CaMg2Te3 (Immm, orthorhombic) / HSE06 hybrid DFT / heat of formation: -1.23 eV per atom
Ti3VC3N (Amm2, orthorhombic) / DFT (PBEsol) (remark: without LO-TO splitting) / highest phonon wavenumber at q = 0 (without LO–TO splitting): 738 cm-1
AlGa3SnSb2Te (Cm, monoclinic) / HSE06 hybrid DFT / computed electronic band gap: 0.95 eV
LaAuO (P4/nmm, tetragonal) / HSE06 hybrid DFT / minimum optical phonon frequency ω_min at the Γ point (imaginary modes negative): 44.78 cm-1
Cs3TaO8 (I-42m, tetragonal) / DFT (PBEsol) / G_VRH: 11.86 GPa / E_VRH: 31.45 GPa / C11: 65.40 GPa / C12: 22.86 GPa / C13: 15.67 GPa
KAcSeTe (R3m, rhombohedral) / BEEF-vdW (remark: without LO-TO splitting) / highest phonon wavenumber at q = 0 (without LO–TO splitting): 134 cm-1
In3AlAs3Sb (Pm, monoclinic) / PET-MAD-S 1.6 (machine-learned potential) / heat of formation: -0.35 eV per atom
Sn2GePb5 (Pm, monoclinic) / HSE03 / DOS near EF (about ±0.2 eV): 0.151 states/eV per atom
HfTa3Rh4 (Cm, monoclinic), +0.8% biaxial strain in the (001) plane / r2SCAN meta-GGA / computed electronic band gap: 0.00 eV
HfLi3CuZn (R3m, rhombohedral) / DFT (PBEsol) / DOS near EF (about ±0.2 eV): 0.241 states/eV per atom / G_VRH: 34.00 GPa / E_VRH: 86.22 GPa / C11: 116.3 GPa / C12: 48.97 GPa / C13: 37.48 GPa
orthorhombic platinum monogermanide / TM / cell volume per atom: 16.1 Å³ per atom; vs measured: volume 16.14 Å³/atom (diffraction)
ordered Zr2Al0.5Ga0.5 (I422, tetragonal) / PET-OMAD-S (machine-learned potential) (remark: without LO-TO splitting) / highest phonon wavenumber at q = 0 (without LO–TO splitting): 311 cm-1
Sc2SnSe3S (Cm) / r2SCAN+SOC / electron effective mass: 0.40 m_e
ordered MoSi0.5Ge1.5 (Amm2, orthorhombic) / DFT-LDA (remark: doubtful: it includes the strain energy of another functional's geometry) / heat of formation: -0.27 eV per atom
antimonic sulfide (Sb2S5) (C2/c, monoclinic) / r2SCAN0 / computed Eg^dir: 1.966 eV
TaNb2As5 (Cmc2_1, orthorhombic) / HSE06 hybrid DFT / computed electronic band gap: 0.00 eV
Sr2Sn (Fm-3m, cubic), on the lattice of Sr2Ge / r2SCAN meta-GGA / computed Eg^dir: 0.516 eV
γ′-TiCo3, -1.2% biaxial strain in the (110) plane / r2SCAN meta-GGA (remark: doubtful) / ρ_calc: 8.212 g/cm^3 / mean nearest-neighbour (NN) spacing: 2.505 Å / shortest Co–neighbor distance in the first coordination shell: 2.505 Å / first-shell Co bond distance (max.): 2.559 Å / out-of-plane strain normal to (110): 0.915 %
Li5HF4 (R-3m, rhombohedral) / DFT (PBEsol) / minimum optical phonon frequency ω_min at the Γ point (imaginary modes negative): 109.6 cm-1 / mean high-frequency relative permittivity: 2.380 / n∞ (orientational average): 1.543 / refractive index difference ne − no: -0.050
Ta3Nb5Au2 (Amm2) / PET-OMat-S (machine-learned potential) / G_VRH: 37.31 GPa / E_VRH: 104.3 GPa / highest Γ-point phonon frequency of the simulation cell: 213.2 cm-1 / formation energy referenced to the Fmmm phases of Ta4Au and Nb4Au: -1.762 meV per atom / ν_VRH: 0.398 / polycrystalline longitudinal sound velocity: 4.144 km s⁻¹
Mn3Pb (P63/mmc) / r2SCAN+rVV10 / heat of formation: 0.11 eV per atom
K2Pd3Te4 (Fmmm, orthorhombic) / r2SCAN meta-GGA / hole effective mass mh* harmonically averaged over directions: 0.624 m_e
Ba3GaO (Pm-3m, cubic) / r2SCAN meta-GGA / ρ_calc: 5.172 g/cm^3 / mean nearest-neighbour (NN) spacing: 2.938 Å / unit-cell edge length a: 5.427 Å / Ga-site bond length averaged over the 12 nearest neighbours: 3.837 Å
LiNaHgF6 (P312, trigonal) / SevenNet-0 (machine-learned potential) (remark: doubtful: it relaxed to a cell whose proportions differ from the given one's by over 8%; without LO-TO splitting) / highest phonon wavenumber at q = 0 (without LO–TO splitting): 321 cm-1
Ga2Al2PAs3 (Fmm2), -0.75% biaxial strain in the (001) plane / DFT (PBEsol) (remark: doubtful) / ε(0): 12.9
Sn2Bi2S5 (Cm, monoclinic) / r2SCAN+SOC / cell volume per atom: 26.9 Å³ per atom
AgTlTe (Pnma, orthorhombic), -0.8% biaxial strain in the (001) plane / r2SCAN meta-GGA / cell volume per atom: 28.4 Å³ per atom; vs measured: unstrained AgTlTe (Pnma): volume 27.44 Å³/atom (diffraction)
HfNiSi (I4/mmm) / r2SCAN meta-GGA (remark: doubtful) / electron-phonon coupling parameter: 0.518
Si3Ge2Sn (Imm2, orthorhombic) / PET-OMat-S (machine-learned potential) / bulk modulus K: 64 GPa
ZrTi2Ag3Zn3In3 (Cmm2, orthorhombic) / DFT (PBEsol) / ρ_calc: 8.375 g/cm^3 / mean nearest-neighbour (NN) spacing: 2.762 Å / unit-cell edge length a: 4.250 Å / cell parameter along the b axis: 12.79 Å / lattice parameter c: 7.667 Å / avg. distance from Ti to its 12 NNs: 2.928 Å
HfTiB4 (P6/mmm) / RPA@r2SCAN / heat of formation: -1.03 eV per atom
ordered In0.5Ga0.5P (Cmmm, orthorhombic), at 3 GPa / r2SCAN+D3(BJ) / computed electronic band gap: 1.43 eV; vs measured: In0.5Ga0.5P (alloy, F-43m) at ambient pressure: band gap 1.9 eV (298 K, direct, random alloy (disordered Ga/In))